Computed values

Sn2GeSi5 (space group P-42m, no. 111); TPSS; mean atomic volume 24.2 Å^3/atom
S (space group C222_1, no. 20); LDA (remark: doubtful: it relaxed to a cell whose proportions differ from the given one's by over 8%); mean atomic volume 21.7 Å^3/atom [measured: S (Fddd): volume 26.15 Å³/atom (293 K, diffraction)]
InGaSe3 (space group P6_3/mmc, no. 194); vdW-DF3-opt2; G_VRH 15.11 GPa; VRH-averaged elastic modulus E 41.69 GPa; C11 77.12 GPa; C12 66.28 GPa; C13 31.83 GPa; C33 105.5 GPa
Na2SnF6 (space group P-31m, no. 162); PBEsol; G_VRH 22.52 GPa; VRH-averaged elastic modulus E 57.40 GPa; C11 64.96 GPa; C12 24.89 GPa; C13 33.89 GPa